DFT results

CaHgIn2 (space group I4/mmm) / isotropic Eliashberg theory in r²SCAN / isotropic Eliashberg Tc 1.7 K
YSc4O (space group Cmcm, no. 63) / isotropic Eliashberg theory in r²SCAN / isotropic Eliashberg Tc 0.6 K
Zr2RuGa3 (space group Pm, no. 6) / isotropic Eliashberg theory in r²SCAN / isotropic Eliashberg Tc 5.8 K
LiTi2S4 (space group C2/m, no. 12) / isotropic Eliashberg theory in r²SCAN / isotropic Eliashberg Tc 0.4 K
SrCaZn3 (space group Cmcm, no. 63), spin-orbit: if heavy / isotropic Eliashberg theory in r²SCAN / isotropic Eliashberg Tc 1.2 K
ErTl (space group Pm-3m, no. 221) / isotropic Eliashberg theory in r²SCAN / isotropic Eliashberg Tc 0.2 K
Ti6C4As (space group Cmcm, no. 63) / isotropic Eliashberg theory in r²SCAN / isotropic Eliashberg Tc 0.0 K
Sc4N3 (space group R-3m, no. 166) / isotropic Eliashberg theory in r²SCAN / isotropic Eliashberg Tc 0.0 K
NaCl-type ScS / isotropic Eliashberg theory in PBEsol / isotropic Eliashberg Tc 5.7 K [observed: superconducting temperature 4.8 K (by specific heat, on a polycrystal)]
CaRu2Si2 (space group I4/mmm, no. 139) / isotropic Eliashberg theory in r²SCAN / isotropic Eliashberg Tc 0.0 K
CaCu6Ge2 (space group P4/mmm) / isotropic Eliashberg theory in r²SCAN / isotropic Eliashberg Tc 0.0 K
Ba2Cd6Ge3 (space group P-62m, no. 189) / isotropic Eliashberg theory in r²SCAN / isotropic Eliashberg Tc 0.3 K
PrMg5 (space group P6/mmm) / isotropic Eliashberg theory in r²SCAN / isotropic Eliashberg Tc 0.7 K
BaRh2Ga3 (space group Cmcm, no. 63) / isotropic Eliashberg theory in r²SCAN / isotropic Eliashberg Tc 0.2 K
Cu3Zn2Al (space group Cmmm, no. 65) / isotropic Eliashberg theory in r²SCAN / isotropic Eliashberg Tc 0.0 K
Ti2Zn3Al3 (space group Pmmm, no. 47) / isotropic Eliashberg theory in PBEsol / isotropic Eliashberg Tc 0.0 K
InSb4Te7 (space group P-3m1) / isotropic Eliashberg theory in PBEsol / isotropic Eliashberg Tc 1.3 K
La2PtGe (space group P2_1/m, no. 11) / isotropic Eliashberg theory in r²SCAN / isotropic Eliashberg Tc 0.0 K
Zr3Co3Tl (space group Cmcm) / isotropic Eliashberg theory in PBEsol / isotropic Eliashberg Tc 1.8 K
Pr3GaGe3 (space group Imm2) / isotropic Eliashberg theory in r²SCAN / isotropic Eliashberg Tc 0.3 K
BaAg4Ge2 (space group Cmmm, no. 65) / isotropic Eliashberg theory in r²SCAN / isotropic Eliashberg Tc 1.3 K
Sr3Mg6In5 (space group Immm) / isotropic Eliashberg theory in PBEsol / isotropic Eliashberg Tc 0.5 K
Ti3MoAl2 (space group P-3m1, no. 164) / isotropic Eliashberg theory in r²SCAN / isotropic Eliashberg Tc 0.0 K
Y3As2Se (space group Immm) / isotropic Eliashberg theory in r²SCAN / isotropic Eliashberg Tc 0.0 K
Zr2NbC2 (space group C2/m, no. 12) / isotropic Eliashberg theory in r²SCAN / isotropic Eliashberg Tc 0.6 K
Zr2AlN (space group P6_3/mmc, no. 194) / isotropic Eliashberg theory in r²SCAN / isotropic Eliashberg Tc 0.3 K
KSrNb2O6 (space group P4/mmm, no. 123) / isotropic Eliashberg theory in r²SCAN / isotropic Eliashberg Tc 0.0 K
La2Pt3Si (space group Pmm2) / isotropic Eliashberg theory in PBEsol / isotropic Eliashberg Tc 1.5 K
DyAgIn2 (space group I4/mmm, no. 139) / isotropic Eliashberg theory in r²SCAN / isotropic Eliashberg Tc 0.0 K
Ni3RuSi2 (space group P2_1/m, no. 11), spin-orbit: if heavy / isotropic Eliashberg theory in r²SCAN / isotropic Eliashberg Tc 0.0 K
B19 MoRh (space group Pmma, no. 51) / isotropic Eliashberg theory in r²SCAN / isotropic Eliashberg Tc 3.8 K [observed: MoRh (A3, P63/mmc): superconducting temperature 1.97 K]
ε-Ag3Sn (space group Pmmn, no. 59) / isotropic Eliashberg theory in r²SCAN / isotropic Eliashberg Tc 0.0 K [observed: superconducting temperature 1.36 K]